We ran MACE-MPA-0 (machine-learned potential) on Sc₄S (space group No. 166) and found that its mean atomic volume is 22.6 A^3/atom. We ran r2SCAN meta-GGA on MgZn₄Se₃Te₂ (space group No. 8) (+1% biaxial strain in the (001) plane) and found that its mean atomic volume is 26.0 A^3/atom. When TiReSeTe3 (space group P3m1) is calculated with rVV10, the mean atomic volume is 26.2 A^3/atom. When antimony sulfobromide (SbSBr) (space group No. 12) (at 4 GPa) is calculated with vdW-DF2, the mean atomic volume is 26.8 A^3/atom. Experimentally, SbSBr (Pnma) at ambient pressure has a volume of 26.01 Å³/atom (diffraction). When Cs₂SnCl₅I (space group No. 107) is calculated with r2SCAN meta-GGA, the mean atomic volume is 34.9 A^3/atom. We ran PET-OMat-S+D3(BJ) (machine-learned potential) on B3 aluminum arsenide and found that its mean atomic volume is 22.8 A^3/atom. In the lab, it shows a volume of 22.67 Å³/atom (diffraction). We ran PET-OMat-S (machine-learned potential) on Ni3Si (space group Pm-3m) and found that its mean atomic volume is 10.7 A^3/atom. We ran MS-B86bl on stannite copper cadmium tin selenide (space group No. 121) and found that its mean atomic volume is 24.9 A^3/atom. Measurements on it find a volume of 24.26 Å³/atom (diffraction). We ran MEAM (force field) on aluminum nitride (AlN) (space group No. 160) (-1.6% uniaxial strain along [0001]) and found that its mean atomic volume is 10.4 A^3/atom. Experimentally, unstrained AlN (P63mc) has a volume of 10.43 Å³/atom (diffraction). When Mg₄CuSi (space group No. 97) is calculated with HSE06 hybrid DFT, the mean atomic volume is 18.7 A^3/atom. When LaY₂HfO (space group No. 123) is calculated with SCAN+rVV10, the mean atomic volume is 23.0 A^3/atom. We ran MACE-MPA-0 (machine-learned potential) on VSe (space group P63/mmc) (-1% uniaxial strain along [0001]) (remark: not the ground state) and found that its mean atomic volume is 17.9 A^3/atom. In the lab, unstrained VSe (P63/mmc) shows a volume of 16.59 Å³/atom (diffraction). When WMo5 (space group Cmmm) is calculated with optB88-vdW, the mean atomic volume is 16.0 A^3/atom. When VRe (space group Pm-3m) is calculated with r2SCAN meta-GGA, the mean atomic volume is 13.8 A^3/atom. When BaZnCu (space group No. 187) is calculated with BLYP, the mean atomic volume is 27.1 A^3/atom. When Ti3MoCuNi (space group I4/mmm) (-1% biaxial strain in the (110) plane) is calculated with r2SCAN meta-GGA, the mean atomic volume is 14.4 A^3/atom.